Computed values

pyrite iron disulfide (pressurized to 20 GPa) was studied in GLLB-SC (remark: doubtful), where its direction-averaged hole mass m_h (harmonic mean) equals 1.859 m_e.

tetragonal barium peroxide (I4/mmm, No. 139) ((001) in-plane biaxial strain of +1.2%) was studied in vdW-DF2, where its volume per atom equals 19 Å3/atom. Experimentally, unstrained BaO2 (I4/mmm) has a volume of 16.52 Å³/atom (diffraction).

indium (In) (I4/mmm, No. 139) was studied in AM05, where its ρ_0λ within the basal plane equals 6.718 10⁻¹⁶ Ω m² and its c-axis resistivity scaling figure of merit (ρ_0λ) equals 7.542 10⁻¹⁶ Ω m².

Within GLLB-SC, corundum-type gallium oxide is found to have a calculated E_gap of 4.9 eV. As measured, it has a band gap of 5.1 eV (α, corundum).

Within DFT (PBEsol), Ti4CN3 (Pm-3m, No. 221) is found to have a formation enthalpy of -1.7 eV per atom.

Within MEAM (force field), body-centered cubic molybdenum is found to have a volume per atom of 16 Å3/atom. Experiment gives Mo (Im-3m) a volume of 15.59 Å³/atom (diffraction).

Within PET-OMAD-S (machine-learned potential), 3R-copper indium oxide (remark: without LO-TO splitting) is found to have an ω_max(Γ) of 651 cm^-1. Experiment gives it a highest zone-centre phonon of 678 cm⁻¹ (3-layer polytype, powder, Raman).

wurtzite boron phosphide (under uniaxial strain of +1% in the [0001] direction) was studied in RPBE, where its E(ε) − E(0) equals 1.526 meV per atom and its longitudinal stress in uniaxial tension (+) or compression (−) equals 4.191 GPa.